Simulation summary

## cubic perovskite RbCdCl3
GW (G₀W₀@LDA) results
computed smallest direct gap: 4.449 eV

## cubic hafnium tin oxide (Hf3SnO8) (space group P-43m)
DFT (LDA) results
lattice constant a: 5.034 Å
density ρ: 10.18 g/cm³
mean nearest-neighbour distance: 2.041 Å
minimum first-shell coordination distance d_min of O: 1.967 Å
longest O–neighbour distance in the first coordination sphere: 2.094 Å

## wurtzite AlSb (space group P63mc)
DFT-PBEsol results
V/N: 29.1 Å³ per atom
experiment: AlSb (F-43m): volume = 28.86 Å³/atom (diffraction)

## rhombohedral gallium scandium nitride (Ga5ScN6) (space group R3)
DFT (LDA) results
mh* (harmonic average over directions): 0.551 m0